Computed values

Ag6Mg (No. 139), -1% uniaxial strain along [100] by PET-OMat-S (machine-learned potential) -> mean atomic volume 18.0 Å^3/atom
Al3As2Sb (P3m1), -0.5% biaxial strain in the (0001) plane by PBEsol -> mean atomic volume 24.8 Å^3/atom
PdH (No. 225), +1.6% biaxial strain in the (001) plane by WC -> mean atomic volume 8.6 Å^3/atom [measured: unstrained PdH (Fm-3m): volume 8.52 Å³/atom (diffraction)]
La2Rb3P3 (No. 166) by PET-OMAD-S (machine-learned potential) -> mean atomic volume 43.9 Å^3/atom
CrV2WN4 (No. 164) by PBE -> mean atomic volume 8.9 Å^3/atom
anatase-type SnO2 (I41/amd) by LDA -> mean atomic volume 13.3 Å^3/atom [measured: SnO2 (P42/mnm): volume 11.92 Å³/atom (diffraction)]
MoN (No. 139) by LDA -> mean atomic volume 11.2 Å^3/atom [measured: MoN (P63mc): volume 10.01 Å³/atom (diffraction)]
Zn3Mg2STe4 (No. 8) by PBE -> mean atomic volume 29.1 Å^3/atom